B3 BeTe (+2.4% axial strain in the [110] direction) was studied in GAM, where its hole effective mass m_h* harmonically averaged over directions equals 0.288 m0, its ΔE vs. the undeformed cell equals 3.721 meV/atom and its uniaxial stress (tension positive) equals 2.124 GPa. SrZn2O3 in Immm was studied in MGGAC, where its hole effective mass m_h* harmonically averaged over directions equals 1.066 m0. PbAg2GeO4 in I222, #23 (P = 8 GPa) was studied in r2SCAN, where its hole effective mass m_h* harmonically averaged over directions equals 0.865 m0. KNaPH in P3m1, #156 (+1.5% axial strain in the [11-20] direction) was studied in AM05, where its hole effective mass m_h* harmonically averaged over directions equals 1.026 m0, its ΔE vs. the undeformed cell equals 0.583 meV/atom and its uniaxial stress (tension positive) equals 0.537 GPa. Within r²SCAN+D3(BJ), C2N2S2Se in Pnma, #62 (P = 1 GPa) is found to have a hole effective mass m_h* harmonically averaged over directions of 1.941 m0. β-SnSe ((001)-plane biaxial strain: +3%) was studied in rVV10, where its hole effective mass m_h* harmonically averaged over directions equals 0.135 m0, its ΔE vs. the undeformed cell equals 8.381 meV/atom and its mean in-plane stress σ_∥ (positive = tensile) equals 1.498 GPa. As measured, unstrained SnSe (orthorhombic, Pnma) has a hole mass of 0.15 m_e (density-of-states). C24H15F6O8BiS8 in P-1 was studied in r²SCAN+rVV10 (remark: doubtful), where its hole effective mass m_h* harmonically averaged over directions equals 1.905 m0. Within r²SCAN+D3(BJ), C8H6N2O2S4 in P-1, #2 is found to have a hole effective mass m_h* harmonically averaged over directions of 0.810 m0. Within rVV10, C12H12Cl12 in P-1 is found to have a hole effective mass m_h* harmonically averaged over directions of 3.619 m0. NaFeAlH6 in P312, #149 ((0001)-plane biaxial strain: +1.5%) was studied in WC (remark: doubtful), where its hole effective mass m_h* harmonically averaged over directions equals 6.419 m0. Within r2SCAN, 6H-ZnS is found to have a hole effective mass m_h* harmonically averaged over directions of 0.440 m0. In the lab, ZnS (phase not stated) shows a hole mass of 0.58 m_e (300 K, zincblende and wurtzite not distinguished). Within HSE06, InHOSe in P2_1/m, #11 (remark: doubtful) is found to have a hole effective mass m_h* harmonically averaged over directions of 0.479 m0. BaTiO3 in Amm2 (+4.5% shear strain between [010] and [100]) was studied in PBEsol (remark: doubtful), where its hole effective mass m_h* harmonically averaged over directions equals 1.204 m0. ZrS3 in P2_1/m, #11 (-2.25% axial strain in the [001] direction) was studied in r²SCAN+rVV10, where its hole effective mass m_h* harmonically averaged over directions equals 0.961 m0. In the lab, unstrained ZrS3 (P21/m) shows a hole mass of 0.49 m_e (along a, nano-ARPES). AgAl3As2Se2 in P-4m2, #115 was studied in PBEsol, where its hole effective mass m_h* harmonically averaged over directions equals 0.302 m0. Within r²SCAN+D3(BJ), β-KrF2 (P = 2 GPa) is found to have a hole effective mass m_h* harmonically averaged over directions of 1.814 m0.